According to r2SCAN meta-GGA, PbSi5C5Sn (Cm) has a N(E) within ~0.4 eV of E_F of 0.154 states/eV per atom.
According to DFT (PBEsol), IrNiGe (Pmn21) has a N(E) within ~0.4 eV of E_F of 0.570 states/eV per atom.
At the vdW-DF-cx level, Ru2IrNiSi8 (R3m) (at 5 GPa) shows a N(E) within ~0.4 eV of E_F of 0.376 states/eV per atom.
According to DFT (PBEsol), cobalt digermanide (Cmce) (at 2 GPa) has a N(E) within ~0.4 eV of E_F of 0.400 states/eV per atom.
According to DFT-LDA, RuCo2NiSi8 (Cm) has a N(E) within ~0.4 eV of E_F of 0.358 states/eV per atom.
According to PBE+D3(BJ), Mo2V2S7Te (P3m1) (-1% biaxial strain in the (0001) plane) has a N(E) within ~0.4 eV of E_F of 0.367 states/eV per atom, a near-E_F spin polarization of -20.44 %, a highest spin moment of any atom of 0.745 μ_B, a strain energy E_s of 2.794 meV/atom and an average in-plane stress (tensile positive) of -2.354 GPa.
At the r2SCAN meta-GGA level, Ni8GeSi7 (Cm) (+1.6% biaxial strain in the (001) plane) shows a N(E) within ~0.4 eV of E_F of 0.296 states/eV per atom and an average in-plane stress (tensile positive) of 3.037 GPa.
According to rev-vdW-DF2, W2Ti2SeSTe6 (Pm) (+1.5% biaxial strain in the (001) plane) has a N(E) within ~0.4 eV of E_F of 0.431 states/eV per atom, a strain energy E_s of 3.996 meV/atom and an average in-plane stress (tensile positive) of 1.770 GPa.
At the SCAN level, WMoN2 (Imm2) (+2.4% uniaxial strain along [010]) shows a N(E) within ~0.4 eV of E_F of 0.522 states/eV per atom, a strain energy E_s of 9.674 meV/atom and an axial stress under uniaxial loading (tensile positive) of 12.75 GPa.
According to r2SCAN+rVV10, MnFe2Co4Ni5 (Pmmm) (+1.2% uniaxial strain along [001]) has a N(E) within ~0.4 eV of E_F of 0.685 states/eV per atom, a near-E_F spin polarization of -53.02 % and a highest spin moment of any atom of 3.213 μ_B.
At the revPBE level, Fe3C (Pnma) (-2.4% biaxial strain in the (001) plane, other dimensions held) shows a N(E) within ~0.4 eV of E_F of 0.876 states/eV per atom, a near-E_F spin polarization of -7.37 % and a highest spin moment of any atom of 1.854 μ_B.
According to DFT (PBE), Hf2VC3 (P21/m) has a N(E) within ~0.4 eV of E_F of 0.338 states/eV per atom and a relative energy E_rel (reference: P2/m ordering) of -30.72 meV/atom.
At the rSCAN level, NiAsSe (P213) shows a N(E) within ~0.4 eV of E_F of 0.474 states/eV per atom.
According to DFT (PBEsol), chromium mononitride (I4/mmm) (-1% uniaxial strain along [001]) (remark: doubtful) has a N(E) within ~0.4 eV of E_F of 0.637 states/eV per atom.
At the DFT (PBE) level, MgAl3B8 (Pmmm) (+3.6% biaxial strain in the (001) plane, other dimensions held) shows a N(E) within ~0.4 eV of E_F of 0.126 states/eV per atom, a strain energy E_s of 30.27 meV/atom and an average in-plane stress (tensile positive) of 14.24 GPa.
According to DFT (PBEsol), Nb2WVO8 (Cmm2) (-4.5% biaxial strain in the (001) plane, other dimensions held) has a N(E) within ~0.4 eV of E_F of 0.389 states/eV per atom, a near-E_F spin polarization of 6.68 % and a highest spin moment of any atom of 1.007 μ_B.
At the r2SCAN meta-GGA level, TiZr2Ge (R-3m) (remark: not the ground state) shows a N(E) within ~0.4 eV of E_F of 0.737 states/eV per atom and a highest spin moment of any atom of 1.442 μ_B.
At the r2SCAN meta-GGA level, ZrAl5C6 (C2/m) (+4.5% shear strain between [010] and [001]) shows a N(E) within ~0.4 eV of E_F of 0.497 states/eV per atom, a strain energy E_s of 4.011 meV/atom and a shear stress component of 2.778 GPa.
According to DFT (PBEsol), HfZrNb2O8 (Pmm2) (remark: doubtful: the average over energy may be far from the value at the Fermi level itself, and can even change the other way) has a N(E) within ~0.4 eV of E_F of 0.512 states/eV per atom.
According to DFT (PBEsol), LiScCr2O4 (Pmmm) has a N(E) within ~0.4 eV of E_F of 0.422 states/eV per atom and a highest spin moment of any atom of 2.421 μ_B.
According to DFT-LDA, La5Pb3Br (P63/mcm) has a N(E) within ~0.4 eV of E_F of 0.805 states/eV per atom.
According to DFT (PBE), LaNi3 (R-3m) (remark: doubtful) has a N(E) within ~0.4 eV of E_F of 0.832 states/eV per atom.
According to DFT (PBEsol), Pt2Ni6GeSi7 (Pm) (at 15 GPa) has a N(E) within ~0.4 eV of E_F of 0.272 states/eV per atom.
At the MS2 level, B2 CdAu shows a N(E) within ~0.4 eV of E_F of 0.246 states/eV per atom.
At the LAK level, HfVO4 (I-4m2) (no spin) (remark: doubtful) shows a N(E) within ~0.4 eV of E_F of 0.599 states/eV per atom.
At the RPBE level, V2WMoS8 (P-6m2) shows a N(E) within ~0.4 eV of E_F of 0.266 states/eV per atom, a near-E_F spin polarization of -21.49 % and a highest spin moment of any atom of 0.722 μ_B.
At the DFT (PBEsol) level, FeGe2 (Fmmm) (+3% shear strain between [100] and [001]) shows a N(E) within ~0.4 eV of E_F of 0.466 states/eV per atom, a highest spin moment of any atom of 1.284 μ_B and a shear stress component of 2.154 GPa. In experiments on unstrained FeGe2 (tetragonal Al2Cu type, I4/mcm), the ordered moment is 1.2 μB (for Fe).
At the DFT (PBEsol) level, Sr3TiMoO7 (I4mm) (-0.8% uniaxial strain along [100]) shows a N(E) within ~0.4 eV of E_F of 0.211 states/eV per atom, a strain energy E_s of 0.811 meV/atom and an axial stress under uniaxial loading (tensile positive) of -2.397 GPa.
At the DFT (PBEsol) level, Co3NiSi8 (I4/mmm) (+0.75% biaxial strain in the (001) plane) shows a N(E) within ~0.4 eV of E_F of 0.264 states/eV per atom, a strain energy E_s of 0.902 meV/atom and an average in-plane stress (tensile positive) of 1.681 GPa.
According to DFT (PBEsol), TaNbIn2Se4 (P-6m2) has a N(E) within ~0.4 eV of E_F of 0.384 states/eV per atom.
At the PBE+D3(BJ) level, Ca2Cu6P5 (I4/mmm) (-1% biaxial strain in the (001) plane) shows a N(E) within ~0.4 eV of E_F of 0.212 states/eV per atom.
According to MS2, Mo2SeTe3 (Pm) has a N(E) within ~0.4 eV of E_F of 0.311 states/eV per atom.